DFT results

MgZnO2 (space group P-4m2), +1.2% isotropic strain within the (001) plane by DFT (PBE) => mean electron mass 0.26 electron masses
yttrium orthoaluminate (space group R32) by DFT (PBE) => mean electron mass 0.51 electron masses
W3Co2Ni (space group P-3m1) by DFT (PBE) => energy of formation 0.10 eV per atom
TiV2NbO8 (space group Cmmm) by DFT (r2SCAN) => theoretical band gap 0.00 eV
Ge5Si7 (space group P3m1) by hybrid DFT (HSE06) => theoretical smallest direct gap 1.133 eV
K6Mn2O7 (space group P21/c) by PBE+U => theoretical gap between filled and empty bands at the mesh's k-points, which can be wider than the band gap (0 if under 0.1 eV) 1.32 eV
ThFe2 (space group Fd-3m) by PET-OMat-S (machine-learned potential) => volume 16.7 Å³ per atom [experiment: ThFe2 (I4/mmm): volume = 26.69 Å³/atom (diffraction)]
cubic europium titanate by MACE-MPA-0 (machine-learned potential) => volume 12.2 Å³ per atom [experiment: volume = 11.91 Å³/atom (diffraction)]
MgZnGeO4 (space group I212121) by HSE06@PBE => theoretical smallest direct gap 4.250 eV
copper indium oxide (space group P3m1), cell parameters taken from CuGaO2 by WC => density of states within about 0.2 eV of the Fermi level 0.433 states/eV per atom, mean Fermi velocity 2.167 10⁵ m/s
CdZn2In2O6 (space group R3m) by DFT (PBEsol) => energy of formation -1.42 eV per atom
Sn3SSe5 (space group P3m1) by r2SCAN+rVV10 => theoretical band gap 0.77 eV [experiment: Sn3SSe5 (alloy, P-3m1): optical gap = 1.41 eV (300 K, piezoreflectance)]
ReSSe (space group R3m) by DFT (LDA) => volume 17.7 Å³ per atom
B3Al2NP4 (space group Cm) by DFT (PBEsol) => energy of formation -0.18 eV per atom
InSbSe2Te (space group R3m) by PBEsol+D3(BJ) => energy of formation -0.28 eV per atom
HgZn3S2Se2 (space group Pmm2) by PBEsol+D3(BJ) => hole mass (harmonic mean over directions) 0.236 m_e
HfSi3C4 (space group P3m1), pressure: 1.5 GPa by GFN1-xTB (tight binding) (remark: doubtful) => mean electron mass 2.84 electron masses
hafnium silicate (space group P2) by PET-OMAD-S (machine-learned potential) => volume 18.5 Å³ per atom [experiment: HfSiO4 (I41/amd): volume = 10.73 Å³/atom (diffraction)]
GeBiSbTe4, sheet by hybrid DFT (HSE06) => theoretical smallest direct gap 0.890 eV
Hf3ZrMo8 (space group R3m), -0.8% isotropic strain within the (0001) plane by DFT (PBEsol) => volume 17.5 Å³ per atom
PbSi5C3Ge3 (space group Pm) by PET-OMat-S (machine-learned potential) => shear modulus (Hill average) 38.67 GPa, Young's modulus (Hill average) 98.40 GPa
ZrGeSiO6 (space group P2), pressure: 5 GPa by DFT (r2SCAN) => longest distance from O to its first shell of neighbours 1.934 Å, change in volume -4.931 %
hexagonal lithium peroxide (space group P63/mmc) by PET-OMat-S (machine-learned potential) => volume 8.3 Å³ per atom [experiment: volume = 8.37 Å³/atom (diffraction)]
CuCd3Zn4O8 (space group Cm) by RPBE => density of states within about 0.4 eV of the Fermi level 0.216 states/eV per atom, spin polarisation near the Fermi level -70.45 %, largest spin moment on one atom 0.544 μB